First-principles data

Q: What does r²SCAN give for Si5CGe4 (R3m)?
A: The average volume per atom is 19 Å^3/atom.

Task: estimate the PET-OMat-S (machine-learned potential) result for GaAl5P3As3 (P3m1).
Answer: average volume per atom 22 Å^3/atom

Q: What does PET-MAD-S 1.6 (machine-learned potential) give for K2CuAs (Cmcm) (under an applied pressure of 1.5 GPa)?
A: The average volume per atom is 26 Å^3/atom.

Task: estimate the r²SCAN result for AgAl (R-3m) (starting from the R-3m structure).
Answer: crystallographic density Dx 6.782 g cm⁻³, nearest-neighbor distance averaged over all atoms 2.743 Å, cell parameter a 2.920 Å, c 26.83 Å and shortest Ag nearest-neighbor distance 2.743 Å
Experimentally, it has a = 2.975, c = 26.884 Å (diffraction).

Task: estimate the PBEsol result for KYSn2O6 (I-42m).
Answer: orientationally averaged effective hole mass (harmonic average) 1.181 m0

Task: estimate the Stillinger-Weber (force field) result for ordered ZnS0.6Se0.4 (Cm) ([001] axis strained uniaxially by +1%).
Answer: average volume per atom 21 Å^3/atom

Task: estimate the MACE-MPA-0 (machine-learned potential) result for Ga3PAsBi (Imm2).
Answer: GH 25.74 GPa and E_Hill 66.96 GPa

Task: estimate the r²SCAN result for InAl2As2Sb (P3m1).
Answer: average volume per atom 27 Å^3/atom